| crystal | symmetry | measured | theory | result |
|---|---|---|---|---|
| SeBr4 (selenium(IV) bromide) | P212121 | SeBr4 (P31c): volume = 34.18 Å³/atom (diffraction) | LDA | volume per atom 26.5 Å3/atom |
| BaSrTi2O6 (BST 50/50) | Fm-3m | - | r2SCAN | formation energy per atom -3.47 eV atom⁻¹ |